Calculated properties

Pt5Cu7 (space group C2/m)
functional: MEAM (force field)
volume: 13 Å³ per atom

TaZrO4 (space group No. 14)
functional: PBEsol
volume: 12 Å³ per atom

Ag2SrTe2 (space group No. 164)
functional: HSE06
volume: 30 Å³ per atom

ordered ScAs0.5Sb0.5 (space group No. 12)
functional: HSE06
volume: 23 Å³ per atom

ordered Ba2Si0.5Ge0.5 (space group No. 166)
functional: r2SCAN
volume: 43 Å³ per atom

Pb2Sn2Zn2Ba3 (space group No. 8)
functional: r2SCAN
volume: 34 Å³ per atom

ordered In0.6Al0.4P (space group No. 8)
functional: PBEsol
volume: 23 Å³ per atom

Nb3TaHf4N4 (space group No. 107)
functional: PBEsol
volume: 14 Å³ per atom

SrBa5S6 (space group No. 12)
functional: PBEsol
volume: 31 Å³ per atom

L12 Ni3Fe (space group No. 221)
functional: PBEsol
volume: 11 Å³ per atom
expt.: volume = 11.14 Å³/atom (diffraction)

LiPt3 (space group No. 166)
functional: r2SCAN
volume: 14 Å³ per atom

Ir8Mg (space group No. 139)
functional: r2SCAN
volume: 14 Å³ per atom

SnInCuTe4 (space group No. 82)
functional: r2SCAN
volume: 33 Å³ per atom

CoCu6 (space group R-3)
functional: r2SCAN
volume: 11 Å³ per atom

LaOH (space group No. 216)
functional: PBEsol
volume: 15 Å³ per atom

Al8Ir2Ge (space group No. 12)
functional: PBEsol
volume: 16 Å³ per atom

In2Bi2AgAu3 (space group No. 47)
functional: HISS
volume: 22 Å³ per atom

CrBa2O3F (space group No. 129)
functional: HSE06
volume: 16 Å³ per atom

SrTe2 (space group No. 140)
functional: r2SCAN
volume: 35 Å³ per atom

YInSe2S (space group Cm)
functional: rev-vdW-DF2
volume: 28 Å³ per atom

PtBrCl2 (space group No. 15)
functional: PET-OMat-S+D3(BJ) (machine-learned potential)
volume: 24 Å³ per atom

stishovite (SiO2)
functional: r2SCAN
volume: 8 Å³ per atom
expt.: volume = 7.75 Å³/atom (diffraction)

Pb2SBr2 (space group No. 166)
functional: rev-vdW-DF2
remark: doubtful: it relaxed to a cell whose proportions differ from the given one's by over 8%
volume: 32 Å³ per atom

MgSr2S2Br2 (space group No. 139)
functional: PET-MAD-S 1.6 (machine-learned potential)
volume: 27 Å³ per atom